Calculated properties

GaIrSrZn (R3m)
functional: r2SCAN+rVV10
calculated band-gap energy: 0.0 eV

AuIrTe2 (R-3m)
functional: TPSSh
calculated band-gap energy: 0.7 eV

AgGaMg6 (I4/mmm)
functional: HSEsol
calculated band-gap energy: 0.0 eV

NiPd4 (I4/mmm), +2% [110] uniaxial strain
functional: r2SCAN-L
calculated band-gap energy: 0.0 eV

Pb3Ge11 (R3m)
functional: HSE06 hybrid DFT
calculated band-gap energy: 0.0 eV

H4In3S4Tl (P1)
functional: rVV10
calculated band-gap energy: 1.0 eV

La2S2Se (Immm)
functional: DFT (PBEsol)
calculated band-gap energy: 2.0 eV

ordered BeS0.5Se0.5 (P-4m2)
functional: DD-r2SCANH
calculated band-gap energy: 4.0 eV

TaNbGe (Fmmm)
functional: DFT (PBEsol)
calculated band-gap energy: 0.0 eV

AgGaSe2 (P-4m2), +1.6% uniaxial strain along [110]
functional: evGW0@r2SCAN
calculated band-gap energy: 0.8 eV
experiment: unstrained AgGaSe2 (I-42d): band gap 1.8 eV (powder, optical band gap)

As2GaIn4Sb3 (R3m)
functional: TASK
calculated band-gap energy: 0.0 eV

Ba6InGaO10 (I-42m), +3% biaxial strain in the (001) plane, other dimensions held
functional: DFT-LDA
calculated band-gap energy: 0.0 eV